DFT results

## rhombohedral AsCsF₆ (112̄0) surface (R3̄, no. 148), 7.4 Å film
r²SCAN results
electron affinity (EA): 3.05 eV

## Pt₂SSe₂Te, two-dimensional (2D) nanosheet
LDA results
remark: doubtful
electron affinity (EA): 5.20 eV

## m-O₂Zr (100) surface, 15.2 Å film
revPBE results
electron affinity (EA): 3.45 eV
expt.: O2Zr (phase not stated): electron affinity = 2.4 eV

## AuBr (P42/ncm), sheet, 3 layers
HSE results
electron affinity (EA): 3.42 eV

## hexagonal Br₅Mg₄P (101̄0) surface (P6̄2m, no. 189), 13.6 Å film
r²SCAN results
electron affinity (EA): 2.90 eV

## rhombohedral InSSbTe₂ (R3m, no. 160), two-dimensional (2D) nanosheet, 3 layers
PBE+D3 results
remark: doubtful
electron affinity (EA): 4.81 eV

## CdSbSe₃, neutral missing selenium atom (VSe) in a sheet, 30-atom cell
GGA-PBEsol results
remark: doubtful
electron affinity (EA): 4.85 eV

## BiSbSe2Te (R3m), sheet, 1 layer
r2SCAN+D3(BJ) results
electron affinity (EA): 4.62 eV

## monoclinic LiSbSe₂ (010) surface (Cm, no. 8), 8.4 Å film
HSE06@PBE results
electron affinity (EA): 4.51 eV

## monoclinic BiSb₃SeTe₅ (Cm, no. 8), two-dimensional (2D) nanosheet, 2 layers
LDA results
electron affinity (EA): 4.73 eV

## monoclinic K₂PbSiTe₄ (010) surface (C2/m, no. 12), 8.4 Å film
GGA-PBE results
electron affinity (EA): 3.22 eV

## GeSb₂Se₂Te₂, neutral antisite tellurium on the selenium sublattice (TeSe) (3-fold site) in a sheet, 28-atom cell
GGA-PBE results
remark: doubtful
electron affinity (EA): 5.20 eV

## NaNO2 (Imm2), (010) surface, 13.5 Å film
GGA-PBEsol results
electron affinity (EA): 4.36 eV

## hexagonal BN (P6̄m2, no. 187), two-dimensional (2D) nanosheet, 3 layers
rev-vdW-DF2 results
electron affinity (EA): 1.56 eV
expt.: BN (cubic, F-43m): electron affinity = -0.3 eV

## orthorhombic AlGa₂In₂P₅ (010) surface (Imm2, no. 44), 7.9 Å film
TPSS results
electron affinity (EA): 4.10 eV

## beta-Ge₃N₄ (0001) surface, 7.8 Å film
r²SCAN results
electron affinity (EA): 4.97 eV

## monoclinic O₄TiZr (001) surface (P2₁, no. 4), 5.1 Å film
r2SCAN+rVV10 results
electron affinity (EA): 1.71 eV

## tetragonal O₆Sr₂TiZr (100) surface (I4/m, no. 87), 8.4 Å film
GGA-PBE results
electron affinity (EA): 3.16 eV

## LaYO3 (P3m1), (11-20) surface, 7.6 Å film
GGA-PBE results
electron affinity (EA): 1.36 eV

## Bi₂Sb₂SeTe₅, two-dimensional (2D) nanosheet
r²SCAN results
electron affinity (EA): 4.48 eV

## GaAl4Sb5 (Imm2), (010) surface, 10.9 Å film
HSE06@PBE results
electron affinity (EA): 3.93 eV

## Si2GeN4 (P21/m), (010) surface, 5.9 Å film
GGA-PBEsol results
electron affinity (EA): 4.55 eV

## InP, (110)-oriented film, about 8 Å thick
PW91 results
electron affinity (EA): 3.97 eV

## rhombohedral CdSeTeZn (112̄0) surface (R3m, no. 160), 8.6 Å film
GGA-PBEsol results
electron affinity (EA): 3.97 eV

## rhombohedral GeS₂Sb₂Te₂ (R3m, no. 160), two-dimensional (2D) nanosheet, 2 layers
r²SCAN results
remark: doubtful
electron affinity (EA): 6.28 eV

## monoclinic Hg₅SeTe₄ (010) surface (Cm, no. 8), 9.1 Å film
GGA-PBEsol results
electron affinity (EA): 4.38 eV

## monoclinic GaIn₅Se₆ (Cm, no. 8), two-dimensional (2D) nanosheet, 1 layer
LDA results
remark: doubtful
electron affinity (EA): 4.65 eV

## CdCl2 (R-3m), sheet, 2 layers
PBE+D3(BJ) results
electron affinity (EA): 4.23 eV

## rhombohedral BiLi₂NbO₆ (112̄0) surface (R3̄, no. 148), 10.4 Å film
GGA-PBEsol results
electron affinity (EA): 6.26 eV

## diamond cubic Si (110) surface (Fd3̄m, no. 227), 9.6 Å film, hydrogen-capped
WC results
electron affinity (EA): 3.56 eV

## 2H-S₂W, two-dimensional (2D) nanosheet, 2 layers
HSE06@PBE results
electron affinity (EA): 3.58 eV
expt.: S2W (R3m): electron affinity = 3.62 eV (film, 1 layer, inverse photoemission with UPS)

## monoclinic CdHgS₄Zn₂ (010) surface (Cm, no. 8), 3.9 Å film
PBE+D3 results
electron affinity (EA): 3.70 eV